In experiments on TiO2 (rutile, P42/mnm), the highest zone-centre phonon is 826 cm⁻¹ (Raman). When TiO2 in P63/mmc is calculated with DFT-PBEsol (remark: without LO-TO splitting), the highest-frequency Γ mode without LO–TO splitting is 1003 cm⁻¹.

We ran DFT (LDA) on CeV2 in P6/mmm (keeping the LuV2 lattice) and found that its electronic DOS in a window of about ±0.2 eV centered on the Fermi energy is 2.143 states/eV per atom, its average Fermi velocity is 2.129 10⁵ m/s and its largest atomic spin magnetic moment is 0.000 μ_B.

We ran DSH on GaBr2 in Cm and found that its computed energy gap is 4.60 eV.

When Cs2PbZn2S4 in C2/m (under biaxial strain of +0.8% in the (001) plane) is calculated with DFT (r2SCAN), the directionally averaged hole effective mass (harmonic mean) is 1.202 mₑ, the median optical transition energy is 5.638 eV, the E_strain is 0.589 meV atom⁻¹ and the mean biaxial stress (tension positive) is 0.500 GPa.

We ran WC on Rh3Ni3Ru2Al8 in P4/mmm and found that its computed energy gap is 0.00 eV.

We ran hybrid DFT (HSE06) on NaIn4I5 in R-3m and found that its computed minimum direct band gap is 2.063 eV, its directionally averaged hole effective mass (harmonic mean) is 0.350 mₑ, its Voigt–Reuss–Hill shear modulus is 6.01 GPa, its Young's modulus E in the Hill approximation is 15.79 GPa, its stiffness matrix element C11 is 20.91 GPa and its stiffness matrix element C12 is 8.80 GPa.

We ran DFT (LDA) on Al3N2Sb in Immm (remark: doubtful: it relaxed to a cell whose proportions differ from the given one's by over 8%) and found that its electronic DOS in a window of about ±0.2 eV centered on the Fermi energy is 0.226 states/eV per atom.

When KO in Cmce (uniaxial strain ε = -0.75% along [100]) is calculated with mBJ, the electron effective mass is 1.31 mₑ.

We ran DFT-PBEsol on Na2MnSnSe4 in I-4 and found that its reflectance at 589 nm is 24.13 %, its index of refraction n for 589 nm light is 2.837, its k at 589 nm is 0.484, its index of refraction n for 193 nm light is 1.850 and its k at 193 nm is 1.706.

We ran MS0 on an atomically thin sheet of Sn2ZrS6 and found that its valence band maximum below the vacuum level is 7.03 eV.

We ran DFT (r2SCAN) on ScIn3S6 in R32 (R32 order with 50% unlike pairs) (remark: doubtful) and found that its directionally averaged hole effective mass (harmonic mean) is 0.912 mₑ.

When HfTi3Sn2 in P-3m1 (P-3m1 order with 43% unlike pairs) is calculated with PET-MAD-S 1.6 (machine-learned potential), the formation energy from the elements is -0.32 eV atom⁻¹.

We ran optB88-vdW on Fe4NiGa2 in R-3m (under biaxial strain of -0.75% in the (0001) plane) and found that its magnetization M is 1.17 Bohr magnetons per atom.

We ran DFT (r2SCAN) on SnMoSe4 in Cm and found that its electronic DOS in a window of about ±0.2 eV centered on the Fermi energy is 0.410 states/eV per atom.

When RhIn3 in P42/mnm (under biaxial strain of +0.75% in the (110) plane) is calculated with DFT-PBEsol, the computed energy gap is 0.00 eV.

When Pd3Au3In2 in Pmmm (uniaxial strain ε = -1% along [001]) is calculated with DFT-PBEsol, the computed energy gap is 0.00 eV.

We ran SevenNet-0 (machine-learned potential) on Mg4Rh2PtAu in R-3m and found that its formation energy from the elements is -0.62 eV atom⁻¹.

We ran MACE-MPA-0 (machine-learned potential) on KAlSe2 in I4/mcm (under biaxial strain of +2.4% in the (001) plane) and found that its volume per atom is 28.3 Å3/atom.

When CoAgCu6 in P2/m is calculated with SevenNet-l3i5 (machine-learned potential), the Voigt–Reuss–Hill shear modulus is 41.01 GPa, the Young's modulus E in the Hill approximation is 113.1 GPa, the Poisson's ratio (Voigt–Reuss–Hill average) is 0.379, the polycrystalline longitudinal sound velocity is 4.816 km s⁻¹, the transverse elastic wave velocity in the polycrystal is 2.127 km s⁻¹ and the Debye temperature Θ_D from the average sound velocity is 307.6 K.

Experiment gives NbO2 (I41/a) a volume of 11.72 Å³/atom (diffraction). We ran vdW-DF3-opt2 on NbO2 in Pbca and found that its volume per atom is 10.8 Å3/atom.

We ran DFT-PBEsol on Sc3Ga2Al2N7 in R3m (uniaxial strain ε = +1.2% along [11-20]) and found that its computed minimum direct band gap is 1.258 eV.

When Ba6MgZn2In3 in Immm is calculated with PET-OMat-S (machine-learned potential), the volume per atom is 38.0 Å3/atom.

As measured, unstrained KCNS (Pbcm) has a static permittivity of 7.9 (295 K, dielectric measurement at 2 MHz). When orthorhombic KCNS (uniaxial strain ε = +3% along [100]) is calculated with DFT-PBEsol, the ε(0) is 6.4.

We ran DFT (r2SCAN) on Ga5ScN6 in Pmm2 (keeping the Ga5AlN6 lattice) and found that its Voigt–Reuss–Hill shear modulus is 84.49 GPa, its Young's modulus E in the Hill approximation is 226.2 GPa, its Poisson's ratio (Voigt–Reuss–Hill average) is 0.339, its polycrystalline longitudinal sound velocity is 7.681 km s⁻¹ and its transverse elastic wave velocity in the polycrystal is 3.794 km s⁻¹.

We ran DFT (r2SCAN) on Mg2In2O5 in P63/mmc and found that its volume per atom is 13.0 Å3/atom.

When NbCr6Mo in P4/mmm is calculated with DFT (r2SCAN), the volume per atom is 12.6 Å3/atom.

When RbScS2 in P63/mmc is calculated with LMBJ, the directionally averaged hole effective mass (harmonic mean) is 0.772 mₑ.

When AuBe5-type UNi5 (under biaxial strain of +1% in the (001) plane) is calculated with DFT-PBEsol, the volume per atom is 12.5 Å3/atom.

When C6H10O3 in P32 (at a pressure of 6 GPa) is calculated with evGW@r2SCAN, the computed energy gap is 8.58 eV.

When Ag2CdSnTeS2Se in Cm (uniaxial strain ε = +2.4% along [010]) is calculated with DFT (r2SCAN), the E_strain is 1.973 meV atom⁻¹ and the uniaxial normal stress (compression negative) is 0.981 GPa.

We ran PET-OMat-S (machine-learned potential) on B2 PtAl in Pm-3m and found that its bulk modulus B is 182 GPa.

We ran optB88-vdW on Sc2Te3 in Fddd (remark: doubtful: it includes the strain energy of another functional's geometry) and found that its formation energy from the elements is -1.33 eV atom⁻¹.